Calculated properties

crystal	space group	case	theory	remark	theoretical band gap [eV]	experiment
Mo3WO12	P1, No. 1	(001) plane strained biaxially by +3%, remaining dimensions unchanged	HISS+SOC	-	3.55	-
Ba2OsBiO6	R-3	-1.5% uniaxial strain along [1-100]	B3LYP	not the ground state; doubtful: the cells may differ in a second way, such as a distortion that only some of them made, so their differences needn't come from the stated change	2.30	-
Ca2CuAl7	P4mm, No. 99	-	r²SCAN	-	0.00	-
BeZn2STeSe	C2, No. 5	-	HLE17	-	2.50	-
Si2CGe	Pmn21	-1.2% uniaxial strain along [010]	BEEF-vdW	-	0.00	-
PdSe2F	C2221, No. 20	-	HISS	-	0.00	-
BaScCu2Si2	P-3m1, No. 164	-	HSE	-	0.00	-
Mg3La	P63/mmc, No. 194	-	HSE	-	0.00	Mg3La (Fm-3m): band gap 0 eV (a metal, no gap)
Cs3RbTe2	P-4m2	on the lattice of Cs3RbSe2	r2SCAN0	-	3.55	-
B4P3Sb	P3m1, No. 156	+1% [1-100] uniaxial strain	PBEsol+D3(BJ)	-	0.00	-
Sc3Se2S2	C2/m	+3% biaxial strain in the (001) plane	AM05	-	0.00	-
NH4I	Imm2, No. 44	-	mBEEF	-	4.63	-
kesterite Cu2ZnSnS4	-	-	HSEsol	-	1.23	-
LiAuH2	R-3m, No. 166	-1.5% [0001] uniaxial strain	B1WC	-	1.10	-
Zr2SnS2Se4	P3m1, No. 156	-	evGW0@r2SCAN	-	1.17	-
Cd5Zn	P-6m2, No. 187	-	GGA-PBEsol	-	0.00	-
YSc2GaO	P4/mmm, No. 123	-	HSE	-	0.00	-
SrAg2S2	I41/amd, No. 141	+1% [110] uniaxial strain	HSE	-	3.05	-
Ti2ZnN	Cmcm, No. 63	-	HISS	-	0.00	-
CsKNb2O6	R3m	-	ωB97X	-	9.66	-
monoclinic AgCNS	-	-	LDA	-	2.24	AgCNS (C2/c): band gap 3.4 eV (powder, nanostructure, diffuse reflectance)
Pb4SSe2Te	P-4m2, No. 115	-	HISS+SOC	-	0.72	-
NaTlFe2O4	C2, No. 5	-	PBE0	-	3.91	-
Al3In2P4Sb	P1, No. 1	-	HISS	-	2.36	-
Hg2Zn3Se4Te	R3m, No. 160	-	r2SCAN+D3(BJ)	-	0.20	-
TiVRuC	P-3m1, No. 164	-	optB88-vdW	-	0.00	-
La3YAl8	P3m1	-	HSE	-	0.00	-
AgAl	P4mm, No. 99	-	mBEEF	-	0.00	-
Ru2Ni	I4/mmm, No. 139	-	HSE	-	0.00	-
GaAl2As3	Imm2	-	GGA-PBEsol	-	1.35	-
Sn2STe	R-3m	at 2 GPa	LDA	-	0.00	-
Sc2InN3	Immm, No. 71	uniaxial strain ∥ [100]: +3%, transverse dimensions constant	r²SCAN	-	1.53	-